Simulation summary

Compound  Symmetry  Case  Method  Remark  Result  experimental value
Cd3SnSi2O8  C2/m  on the lattice of Mg3SnSi2O8  DFT (PBEsol)  -  median optical transition energy 7.134 eV  -
intermetallic Ru2CuAl6  Immm  -  r2SCAN+rVV10  -  near-Fermi-level density of states (DOS, window half-width ≈ 0.2 eV) 0.468 states/eV per atom  -
cobalt nickel germanide (Co2NiGe)  P4/mmm  -  DFT (r2SCAN)  -  theoretical band gap 0.00 eV  -
calcium silver antimonide (CaAgSb)  P-6m2  -  PET-MAD-S 1.6 (machine-learned potential)  without LO-TO splitting  ω_max(Γ) 184 1/cm  -
HfCoSi  R-3m  -  SevenNet-l3i5 (machine-learned potential)  -  polycrystalline shear modulus in the Voigt-Reuss-Hill approximation 35.29 GPa; isotropic Young's modulus in the Voigt–Reuss–Hill (VRH) scheme 97.95 GPa; C11 192.2 GPa; C12 135.0 GPa; C13 121.5 GPa; C33 174.5 GPa  -
double perovskite La2CoPtO6  -  FM spin arrangement  LMBJ  -  maximum site-projected spin moment 2.710 μ_B  La2CoPtO6 (monoclinic double perovskite, P21/c): ordered moment 2.8 μB (for Co, 12 K, neutron powder diffraction)
carbon tetrabromide phase II  -  4 GPa  vdW-DF2  -  theoretical band gap 2.39 eV  -
intermetallic MnFe4Co4Ni  P4mm  [110] axis strained uniaxially by -3%  DFT (PBEsol)  -  average transverse strain 1.329 %  -
barium gold indium silicide (Ba2Au4InSi3)  P-4m2  -  hybrid DFT (HSE06)  -  theoretical band gap 0.00 eV  -
SrZnBiH  P3m1  -  DFT (PBEsol)  -  average volume per atom 21.7 Å^3/atom  -
intermetallic Mg3Y2Co2  C2/m  ε_biax = +3% in the (010) plane  DFT (PBEsol)  -  average volume per atom 20.5 Å^3/atom  -
GeSeO  P31  -  DFT (PBEsol)  -  directionally averaged hole effective mass (harmonic mean) 0.966 m₀; polycrystalline shear modulus in the Voigt-Reuss-Hill approximation 19.39 GPa; isotropic Young's modulus in the Voigt–Reuss–Hill (VRH) scheme 48.74 GPa; C11 50.00 GPa; C12 20.62 GPa  -
indium scandium aluminum nitride (InScAl2N4)  I-4m2  -  BLYP  doubtful: it includes the strain energy of another functional's geometry  formation energy from the elements -1.01 eV/atom  -
Pd2TeSeS2  P1  +1% biaxial strain in the (001) plane, other dimensions held  DFT (PBEsol)  -  E_strain 2.435 meV atom⁻¹; average in-plane normal stress (+ tensile, − compressive) 1.902 GPa  -
niobium oxytribromide  Aem2  -  r2SCAN+D3(BJ)  -  formation energy from the elements -1.68 eV/atom  NbOBr3 (phase not stated): formation enthalpy -178.6 kcal/mol (298 K)
Pt4CuZn3  I4/mmm  -  PET-OMat-S (machine-learned potential)  -  average volume per atom 14.4 Å^3/atom  -
MnIrCoGe  F-43m  -  MACE-MPA-0 (machine-learned potential)  -  average volume per atom 13.2 Å^3/atom  -
intermetallic MnRh2Ga  Fm-3m  -  MACE-MPA-0 (machine-learned potential)  -  incompressibility 192 GPa  -
intermetallic AuSnBi  P-43m  -  TM  doubtful  near-Fermi-level density of states (DOS, window half-width ≈ 0.4 eV) 0.482 states/eV per atom  -
scandium iron aluminum silicide (Sc2FeAl4Si2)  I4/mmm  -  HSEsol  -  near-Fermi-level density of states (DOS, window half-width ≈ 0.2 eV) 0.342 states/eV per atom; polycrystalline shear modulus in the Voigt-Reuss-Hill approximation 67.12 GPa; isotropic Young's modulus in the Voigt–Reuss–Hill (VRH) scheme 167.8 GPa; C11 192.0 GPa; C12 76.37 GPa; C13 61.59 GPa  -
ytterbium indium carbide (Yb3InC)  Pm-3m  [111] axis strained uniaxially by -0.5%  DFT (PBEsol)  -  near-Fermi-level density of states (DOS, window half-width ≈ 0.2 eV) 1.503 states/eV per atom; E_strain 0.120 meV atom⁻¹; longitudinal stress in uniaxial tension (+) or compression (−) -0.281 GPa  -
intermetallic Co2CuAl3  P3m1  -  EAM (force field)  -  C44 34.81 GPa; Poisson's ratio from the Hill-averaged bulk and shear moduli 0.313; polycrystalline P-wave velocity 4.936 km s⁻¹; transverse acoustic velocity vT in polycrystalline form 2.576 km s⁻¹; Debye characteristic temperature from elastic data 356.2 K  -
CsBrI6  R-3m  -  DFT (PBEsol)  -  average volume per atom 46.0 Å^3/atom  -
yttrium cobalt oxide (Y3CoO)  P4/mbm  -  DFT (PBEsol)  without LO-TO splitting  ω_max(Γ) 404 1/cm  -
intermetallic VFe6Ir  P4/mmm  -  DFT (r2SCAN)  doubtful  near-Fermi-level density of states (DOS, window half-width ≈ 0.2 eV) 0.426 states/eV per atom; spin polarisation in the vicinity of the Fermi level -4.23 %; maximum site-projected spin moment 2.809 μ_B  -
lithium sodium bismuth telluride (LiNaBi2Te4)  Cmmm  -  SOGGA  doubtful: it includes the strain energy of another functional's geometry  relative energy vs. P2/m ordering 81.18 meV atom⁻¹  -
iron germanide (Fe9Ge)  C2/m  -  DFT (PBEsol)  -  spin polarisation in the vicinity of the Fermi level -4.71 %; maximum site-projected spin moment 2.399 μ_B  -
BaCaGeS4  P21/m  -  mBJ  -  theoretical band gap 3.33 eV  -
barium yttrium aluminum oxide (BaYAlO4)  I4mm  -  SCAN+rVV10  -  directionally averaged hole effective mass (harmonic mean) 1.332 m₀  -
intermetallic Fe3GaTl2  P4/mmm  -  DFT (LDA)  -  theoretical band gap 0.00 eV  -
CoPd  R-3m  at 3 GPa  MN15-L  -  theoretical band gap 0.00 eV  Pd0.5Co0.5 (alloy) at ambient pressure: band gap 0 eV (metallic, no gap)
lanthanum stannate pyrochlore  -  [110] axis strained uniaxially by +3%  G0W0+BSE  -  RI at 589 nm (incl. excitons) 2.077  -